Formula	Space group	Case	Theory	Remark	Highest phonon wavenumber at q = 0 (without LO–TO splitting) [1/cm]	experimental value
Ba2Sr2Zn4Si3Ge	I4mm	-	r²SCAN	without LO-TO splitting	260	-
SrMgAgSn2	I-4m2, no. 119	[001] axis strained uniaxially by +3%	r²SCAN	without LO-TO splitting	227	-
Zr2CoNi	P2_1/m, no. 11	-	MACE-MPA-0 (machine-learned potential)	without LO-TO splitting	191	-
SiC	P-6m2, no. 187	-	r²SCAN+rVV10	without LO-TO splitting	1025	SiC (3C (zinc blende), F-43m): highest zone-centre phonon 797.5 cm⁻¹ (292 K, FTIR reflectance)
Y2Se3	R-3c, no. 167	in the unit cell of La2Se3	r²SCAN	without LO-TO splitting	179	-
Ag2ZnSnS4	I-42m, no. 121	ε_biax = +1% in the (110) plane, all other strains zero	HSE06	without LO-TO splitting	338	-
Ti3NbGa2N2	P3m1, no. 156	-	PBEsol	without LO-TO splitting	607	-
Ca2Y6Ga3Si	I4mm, no. 107	-	PBEsol	without LO-TO splitting	251	-